PbAl2ZrO6 (I-42m), at 20 GPa by HSE06@PBE => calculated smallest direct gap 3.851 eV
α-quartz-type carbon dioxide by GW (G0W0 from PBE) => calculated smallest direct gap 9.312 eV
o-phosphorus pentoxide by HSE06@PBE => calculated smallest direct gap 7.847 eV
In1 O3 Sc1 (P6$_{3}$/mmc, #194), +3% equibiaxial strain in (10-10) by DFT (PBE) => calculated smallest direct gap 2.290 eV
Si5 Sn1 (Imm2, #44), P = 1.5 GPa by GW (G0W0 from PBE) => calculated smallest direct gap 1.044 eV
PZT 50/50 (Fm-3m, #225) by vdW-DF => calculated smallest direct gap 2.410 eV
tin disulfide (Fd-3m, #227) by PBE+D3(BJ) => calculated smallest direct gap 1.158 eV [measured: SnS2 (CdI2 type (C6), P-3m1): smallest direct gap 2.88 eV (direct transition, optical absorption)]
tetragonal rutile tin dioxide, +1.6% equibiaxial strain in (001) by HSE06@PBE => calculated smallest direct gap 2.684 eV [measured: unstrained SnO2 (tetragonal, P42/mnm): band gap 3.6 eV]
hexagonal yttrium orthoaluminate by DFT (PBE) => calculated smallest direct gap 3.898 eV
Cd3 Mg1 Te4 (P3m1, #156), under uniaxial strain of +3% in the [11-20] direction, other dimensions fixed by HSE06@PBE => calculated smallest direct gap 1.483 eV
Al1 Ga2 In1 O6 (R3, #146), +3% [1-100] uniaxial strain by PBE0@PBE => calculated smallest direct gap 5.027 eV
PbFCl-type BaFI, -0.75% [110] uniaxial strain by DFT (PBE) => calculated smallest direct gap 4.064 eV
Pb3Cd2Se5 (C2/m), +2% biaxial strain in the (001) plane by WC => calculated smallest direct gap 1.218 eV
zirconium titanate (Pmn2$_{1}$, #31), -1.5% equibiaxial strain in (001) by HSEsol => calculated smallest direct gap 3.683 eV [measured: unstrained ZrTiO4 (alloy, Pbcn): band gap 3.65 eV (diffuse reflectance at room temperature)]
Li2AgCl3 (Immm), +2.4% biaxial strain in the (100) plane by GW (G0W0 from PBE) => calculated smallest direct gap 5.446 eV
S4 Se3 Zn7 (R3m, #160) by TPSS => calculated smallest direct gap 1.701 eV
M'-type yttrium tantalate by DFT (PBE) => calculated smallest direct gap 4.385 eV [measured: YTaO4 (C2/c): band gap 5.0 eV (transmittance)]
Hf1 Mg4 S8 Ti1 (P222$_{1}$, #17) by r2SCAN meta-GGA => calculated smallest direct gap 1.405 eV
Br2 Cl2 Ga1 In1 (C2/m, #12), +2% equibiaxial strain in (100) by DFT (PBE) => calculated smallest direct gap 1.935 eV
B2 N1 P1 (P-6m2, #187), P = 1 GPa by HSE06 hybrid DFT => calculated smallest direct gap 0.754 eV
vacancy-ordered double perovskite cesium hexachlorostannate, -1.5% equibiaxial strain in (001) by HSE06@PBE => calculated smallest direct gap 3.943 eV [measured: unstrained Cs2SnCl6 (Fm-3m): optical gap 4.39 eV (powder, UV-vis absorption edge)]
ScCu2GaO4 (P312), +3% biaxial strain in the (0001) plane, other dimensions held by DFT (PBEsol) => calculated smallest direct gap 1.430 eV
Ag2CO3 (C2/m) by HSE06@PBE => calculated smallest direct gap 1.882 eV
Ga1 In1 O3 (Cm, #8), -0.75% [010] uniaxial strain by PBE0@PBE => calculated smallest direct gap 3.857 eV [measured: unstrained Ga1 In1 O3 (β-Ga2O3 type, C2/m): band gap 3.3 eV (approximate)]
anhydrite (calcium sulfate) (Cmcm, #63), -1.6% equibiaxial strain in (001) by HSE06@PBE => calculated smallest direct gap 8.811 eV
Al2 Ga1 Lu1 O6 (Cm, #8) by r2SCAN+rVV10 => calculated smallest direct gap 3.958 eV
BAs (F-43m), on the lattice of BP by GW (G0W0 from PBE) => calculated smallest direct gap 4.390 eV [measured: unstrained BAs (zinc blende, F-43m): smallest direct gap 4.12 eV (300 K, spectroscopic ellipsometry)]
CuAu-ordered InGaP$_{2}$ (P-4m2, #115), +1.5% [110] uniaxial strain by TASK => calculated smallest direct gap 2.044 eV [measured: unstrained Ga0.5In0.5P (alloy, F-43m): band gap 1.92 eV (298 K, totally disordered alloy, near 1:1 Ga:In)]
Al8 As7 Sb1 (Pm, #6), -2.4% [010] uniaxial strain by DFT-LDA => calculated smallest direct gap 1.059 eV
Br1 Cl1 N2 Ti2 (Pmm2, #25), +1.5% equibiaxial strain in (001) by HSE06 hybrid DFT => calculated smallest direct gap 1.466 eV
4H-SiC (P63mc), +2.4% uniaxial strain along [1-100], other dimensions held by PBE0@PBE => calculated smallest direct gap 4.982 eV [measured: unstrained SiC (cubic, F-43m): smallest direct gap 6.0 eV (300 K)]
GeY2Sb2Te7 (P3m1) by HSE06@PBE => calculated smallest direct gap 0.840 eV